crystal, space group, case, measured, functional, remark, result
lithium bismuthide, P6_3/mmc, -, -, PET-OMAD-S (machine-learned potential), -, bulk modulus 24 GPa
indium antimonide-IV, Cmcm, -, InSb (F-43m): volume 34.12 Å³/atom (diffraction), PET-MAD-S 1.6 (machine-learned potential), -, volume 28.5 Å³/atom
wurtzite gallium phosphide, P6_3mc, -, "GaP (F-43m): shear modulus 55.3 GPa (isotropic average of measured elastic constants), Young's modulus 142 GPa", BLYP, -, shear modulus (Hill average) 48.83 GPa; Young's modulus (Hill average) 117.0 GPa; elastic constant C11 135.9 GPa; elastic constant C12 35.99 GPa; elastic constant C13 20.67 GPa
YSc3GaN5, I4mm, -, -, MACE-MPA-0 (machine-learned potential), -, energy of formation -1.44 eV/atom
TlSbSeTe, Pmm2, -, -, DFT (LDA), -, volume 28.1 Å³/atom
HfNbTi2O8, Cm, +1.6% biaxial strain in the (100) plane, -, DFT (PBEsol), -, volume 13.1 Å³/atom
CsRbGe2Br6, P4/mmm, -, -, hybrid DFT (HSE06), -, theoretical band gap 1.26 eV
TiMoS2Se2, P3m1, "+1.5% uniaxial strain along [11-20], other dimensions held", -, GFN1-xTB (tight binding), doubtful: it relaxed to a cell whose proportions differ from the given one's by over 8%, theoretical band gap 0.00 eV
Mg2AgSn2, I4_1/amd, "+2.25% biaxial strain in the (100) plane, other dimensions held", -, SevenNet-l3i5 (machine-learned potential), -, "energy relative to the unstrained cell 6.917 meV/atom; mean in-plane stress, positive in tension 1.934 GPa"
zinc-blende SiGe, F-43m, -2.25% biaxial strain in the (001) plane, -, DFT (PBE), -, volume 21.4 Å³/atom
MgHgZnTe3, Cm, -, -, MACE-MPA-0+D3(BJ) (machine-learned potential), -, energy of formation -0.41 eV/atom
Ca6PSbCl6, P4/mmm, -, -, DFT (PBE), -, density 2.511 g/cm³; mean distance to the nearest neighbour 2.866 Å; lattice constant a 5.858 Å; lattice constant c 11.68 Å; mean distance from the Sb site to its 6 nearest neighbours 2.973 Å
corundum vanadium sesquioxide, R-3c, +4.5% shear strain between [0001] and [1-100], unstrained V2O3 (R-3c): ordered moment 1.2 μB (for V), DFT (PBEsol), -, largest spin moment on one atom 1.013 μB; energy relative to the unstrained cell 9.829 meV/atom; shear stress 7.328 GPa
bismuth telluride, -, "ultrathin sheet, +2% biaxial strain in its plane", -, DFT (r2SCAN), -, ionization energy 5.70 eV
4H-silicon carbide, -, -2.4% uniaxial strain along [0001], "unstrained SiC (4H, P63mc): band gap 3.26 eV (300 K)", hybrid DFT (HSE06), -, theoretical band gap 3.16 eV
Ga3Al2As5, Imm2, -, "Al0.40Ga0.60As (alloy, F-43m): band gap 1.92 eV (film, 296 K, band-edge photoluminescence peak energy, composition by AES)", PBE+D3+SOC, -, theoretical band gap 1.09 eV
LuWAs3, R-3c, at 2 GPa, -, DFT (PBEsol), -, lattice constant a 7.151 Å; lattice constant c 13.76 Å; density 9.544 g/cm³; mean distance to the nearest neighbour 2.549 Å; shortest distance from As to its first shell of neighbours 2.489 Å; longest distance from As to its first shell of neighbours 2.787 Å
YCrGe3, P63/mmc, spins ferromagnetic, -, DFT (r2SCAN), doubtful: it includes the strain energy of another functional's geometry, energy of formation -0.37 eV/atom
MnFePd3Ni3, P-4m2, +0.5% biaxial strain in the (001) plane, -, DFT (PBEsol), -, strain normal to the (001) plane -0.573 %
WMoSe4, -, "ultrathin sheet, +3% biaxial strain in its plane", -, DFT (PBEsol), -, mean electron mass 0.37 m_e
rutile germanium dioxide, P4_2/mnm, at 3 GPa, GeO2 (P42/mnm) at ambient pressure: volume 9.20 Å³/atom (diffraction), DFT (PBEsol), -, volume 9.3 Å³/atom
TiNbN2, P4/mmm, -0.75% biaxial strain in the (001) plane, -, DFT (PBEsol), -, "density of states within about 0.2 eV of the Fermi level 0.461 states/eV per atom; mean Fermi velocity 7.799 10⁵ m/s; energy relative to the unstrained cell 2.744 meV/atom; mean in-plane stress, positive in tension -5.564 GPa"
IrCoGeSi, P2_1, +1.5% uniaxial strain along [100], -, DFT (PBE), doubtful, density of states within about 0.2 eV of the Fermi level 0.268 states/eV per atom
CoNi3, I4/mmm, +1% uniaxial strain along [001], "unstrained CoNi3 (alloy, Fm-3m): saturation moment per atom 0.9625 μB (magnetic induction)", DFT (PBEsol), -, net moment 0.89 μB/atom